1. Y$_4$Ti$_4$Si$_3$Ge [I4mm, No. 107]: vdW-DF3-opt1 E$_f$ -0.71 eV per atom
2. LiAlTe2O8 [C2/m], on the lattice of LiAlSe2O8: r²SCAN (remark: without LO-TO splitting) ω$_{max}$(Γ) 888 cm^-1
3. SnBi4S7 [P-3m1], -2.4% uniaxial strain along [11-20]: HSE calculated direct gap E$_g$,dir 1.125 eV
4. Rb$_4$HgSb$_2$ [R-3m, No. 166]: r²SCAN+rVV10 (remark: doubtful: it includes the strain energy of another functional's geometry) E$_f$ -0.54 eV per atom
5. Mg2CdZnTe4 [P3m1]: PET-OMat-S (machine-learned potential) softest optical mode frequency at q = 0 (negative if unstable) 25.09 cm^-1, isotropic average of the lattice thermal conductivity tensor at 300 K 4.122 W/(m K), lattice thermal conductivity κ$_⊥$ (normal to c) at 300 K 4.443 W/(m K), c-axis lattice thermal conductivity at 300 K 3.481 W/(m K), average κ$_L$ at 300 K (isotopically pure) 4.226 W/(m K)
6. ordered Rb$_{0.5}$K$_{0.5}$F [Fm-3m, No. 225]: r²SCAN (remark: without LO-TO splitting) ω$_{max}$(Γ) 201 cm^-1
7. MgCd3Hg2Te6 [P3m1], +2.4% uniaxial strain along [1-100]: GGA-PBEsol (remark: doubtful: the gap is so narrow that the bands may be crossed or inverted) calculated direct gap E$_g$,dir 0.051 eV
8. KF [Fm-3m, No. 225], -1.6% biaxial strain parallel to (111): GGA-PBEsol (remark: without LO-TO splitting) ω$_{max}$(Γ) 194 cm^-1; vs experimental value: unstrained KF (Fm-3m): highest zone-centre phonon = 185.8 cm⁻¹
9. Cd$_2$Ga$_2$O$_5$ [R3m, No. 160]: HSE calculated VBM–CBM gap 1.47 eV
10. BeCdZnMgSe4 [I-4]: GGA-PBEsol mean atomic volume 22.9 Å³/atom
11. InGeCrF$_6$ [P3, No. 143], +1.5% uniaxial deformation along [11-20], cell otherwise fixed: HSE largest atomic spin magnetic moment 2.578 μ_B
12. Y$_2$Ru$_2$GeSi [P4mm, No. 99], under an applied pressure of 4 GPa: GGA-PBEsol (remark: without LO-TO splitting) ω$_{max}$(Γ) 363 cm^-1